DFT results

Ag2MgGeTe4 in I-42m, tetragonal was studied in r²SCAN+rVV10, where its cell volume per atom equals 31 Å³/atom.
Within r²SCAN+rVV10, the chalcopyrite LiAlTe2 (110) surface is found to have a VBM depth below vacuum of 6.0 eV.
Within r2SCAN meta-GGA, Li2FeF6 in P42/mnm is found to have a ρ of 3.25 g/cm³, an energy relative to competing phases of -1 meV per atom and a cohesion energy of 4.13 eV atom⁻¹.
Within r2SCAN meta-GGA, HoNi2B in P6422 is found to have a lowest principal value of ρ_e-ph at 300 K from the r2SCAN functional of 39.81 μΩ·cm.
Within r²SCAN+rVV10, K2TlGdI6 in R3, rhombohedral (remark: the magnetic order is undecided) is found to have a net spin moment of 0.7 Bohr magnetons per atom.
Ag2HgGeSeS3 in Cm (carriers: electrons) was studied in HSE06 hybrid DFT, where its smallest HSE06 direct gap between the first and second conduction bands near the band edge (up to 5 eV) equals 2.06 eV.
Within r2SCAN meta-GGA, Fe3Al2Si3 in P-1, triclinic is found to have a compression modulus of 187 GPa. As measured, Fe3Al2Si3 (P-1) has a bulk modulus of 152 GPa (polycrystal, 98% dense, ultrasonic sound velocities).
ZnInGaTe4 in I-4, tetragonal was studied in Boltzmann equation in r²SCAN, where its relative coherence contribution to the lattice thermal conductivity at 300 K (BTE, r2SCAN) equals 1.00 %, its lattice thermal conductivity anisotropy ratio κ_max/κ_min at 300 K (BTE, r2SCAN) equals 1.16, its smallest principal value of the lattice thermal conductivity tensor at 300 K from the Boltzmann transport equation with r²SCAN equals 4.01 W m⁻¹ K⁻¹, its mean fractional phonon linewidth ⟨Γ/ω⟩ at T = 300 K from r²SCAN equals 0.9 % and its r2SCAN direction-averaged lattice thermal conductivity κ_L at 300 K equals 4.45 W m⁻¹ K⁻¹.
AuGeTe in P-3m1, trigonal was studied in r²SCAN+D4, where its net spin moment equals 0.0 Bohr magnetons per atom.
Within r²SCAN+rVV10, the (211) surface of La2Pd2O7 in Fd-3m is found to have an E_vac − E_F of 5.0 eV.
Within Boltzmann equation in r²SCAN, hexagonal YGaO3 in P63cm, hexagonal is found to have a relative coherence contribution to the lattice thermal conductivity at 300 K (r2SCAN) of 6.87 %, a lattice thermal conductivity anisotropy ratio κ_max/κ_min at 300 K (BTE, r2SCAN) of 1.55, a smallest principal value of the lattice thermal conductivity tensor at 300 K from the Boltzmann transport equation with r²SCAN of 9.46 W m⁻¹ K⁻¹, a mean fractional phonon linewidth ⟨Γ/ω⟩ at T = 300 K from r²SCAN of 2.8 % and a r2SCAN BTE lattice thermal conductivity at 300 K, averaged over x, y and z of 11.20 W m⁻¹ K⁻¹.
Ca3Zr2O7 in Cmcm was studied in r²SCAN with the gap of HSE06, with independent particles, where its extinction coefficient k of the film at 365 nm equals 0.00 and its film n at 365 nm equals 2.04.
Within r2SCAN meta-GGA, YZr3N4 in Pm-3m, cubic is found to have a charge-current spin polarization P_j (majority spin positive) of 0.00 %, a smallest principal value of the plasma frequency tensor of 7.27 eV, a free-carrier plasma frequency along the direction where it is highest of 7.27 eV, a ρλ of 9.0 10⁻¹⁶ Ω m², a ρ_0λ along the optimal transport axis of 9.0 10⁻¹⁶ Ω m² and a worst-axis ρλ product of 9.0 10⁻¹⁶ Ω m².
EuB2S4 in P21/c, monoclinic was studied in HSE06 hybrid DFT, where its calculated minimum direct energy gap equals 2.96 eV.
the Ba11Cd8Bi14 (001) surface in C2/m, monoclinic was studied in DFT (PBEsol), where its surface energy per unit area equals 0.5 J/m2.
Within r2SCAN meta-GGA, LuFe2 in P63/mmc, hexagonal is found to have a compression modulus of 97 GPa.
Within Boltzmann equation in r²SCAN, La6MoO12 in R-3, rhombohedral is found to have a relative coherence contribution to the lattice thermal conductivity at 300 K (BTE, r2SCAN) of 14.02 %, a lattice thermal conductivity anisotropy ratio κ_max/κ_min at 300 K (BTE, r2SCAN) of 1.31, a smallest principal value of the lattice thermal conductivity tensor at 300 K calculated with the r²SCAN functional of 2.81 W m⁻¹ K⁻¹, a mean fractional phonon linewidth at T = 300 K from r²SCAN Boltzmann transport calculations of 3.29 % and a r2SCAN BTE lattice thermal conductivity at 300 K, averaged over x, y and z of 3.11 W m⁻¹ K⁻¹.
Ba3Sr4O7 in R-3m, rhombohedral was studied in r2SCAN meta-GGA, where its compression modulus equals 85 GPa.
Within DD-r²SCANH with spin-orbit coupling, ThNBr in P4/nmm is found to have a difference between the lowest direct and fundamental band gaps (E_dir − E_g) in DD-r2SCANH of 0.14 eV.
Within r²SCAN with independent particles and HSE06's gap, at 589 nm, melilite-type Sr2ZnGe2O7 is found to have a refractive-index anisotropy Δn at 589 nm (when below the direct energy gap) of 0.036 and an index of refraction at λ = 589 nm (if hν is below the direct bandgap) of 1.73.
the Sc3Cu2Ga (01-13) surface in P-3m1, trigonal was studied in r2SCAN meta-GGA, where its E_vac − E_F equals 3.6 eV.
the Mg4CdTe5 (132) surface in I-4, tetragonal was studied in r²SCAN+rVV10, where its surface energy per unit area equals 0.5 J/m2.
1T-GeS2 in P-3m1, trigonal was studied in derived from AMSET without the carriers' screening of phonons (r²SCAN's bands fitted to HSE06's, with spin-orbit coupling), and from the phonons' Boltzmann equation (r²SCAN+rVV10), where its n-type zT_max at 900 K with κ_lat extrapolated from 300 K equals 0.627.
Mn3O4 in I41/amd, tetragonal was studied in HSE06 hybrid DFT, where its ω_max(Γ) in HSE06 without LO-TO splitting equals 675 cm-1, its integrated molar absorption coefficient of the strongest IR line at the HSE06 level equals 2536 km/mol per formula unit, its volume-normalised total infrared band strength at the HSE06 level equals 61.52 km/mol per Å³, its fraction of the total IR intensity in the strongest line (HSE06) equals 52 % and its frequency ω of the mode with the highest IR intensity at the HSE06 level equals 488 cm-1. Measurements on it find a highest zone-centre phonon of 660 cm⁻¹ (tetragonal spinel, single crystal, 300 K, Raman scattering).
Within Boltzmann equation in r²SCAN+rVV10, HgTeO4 in P2/c, monoclinic is found to have a relative coherence contribution to the lattice thermal conductivity at 300 K (BTE, r2SCAN) of 2.44 % and a mean fractional phonon linewidth at T = 300 K from r²SCAN Boltzmann transport calculations of 1.48 %.
Within r²SCAN, from the optical spectrum, HgCd2 in I4/mmm, tetragonal is found to have a Drude plasma frequency of 8.01 eV.
Within perturbation theory (r²SCAN), Cu2MgSiSe3S in Cm, monoclinic is found to have an optical dielectric constant (AMSET input) of 6.9.
The (30-1) surface of Cd2Zn2TeSe3 in C2 was studied in r²SCAN+rVV10, where its VBM depth below vacuum equals 5.8 eV.
Within r2SCAN meta-GGA, ErB2C2 in P4/mbm, tetragonal (remark: 4f moments left out) is found to have a net spin moment of 0.0 Bohr magnetons per atom.
the LaHf2F11 (100) surface in Ibam, orthorhombic was studied in r²SCAN+rVV10, where its surface energy per unit area equals 0.8 J/m2.
Within r2SCAN meta-GGA, Ti3Sb in Pm-3n is found to have a ρ of 6.17 g/cm³, an energy relative to competing phases of -31 meV per atom, a cohesion energy of 4.59 eV atom⁻¹ and a density of states at the Fermi energy of 0.64 per eV per atom.
YPt7Ge2 in I4/mmm, tetragonal was studied in r2SCAN meta-GGA, where its λ⟨ω²⟩ equals 38.5 meV² and its logarithmic moment ω_log of the Eliashberg spectral function at the r2SCAN level equals 11.8 meV.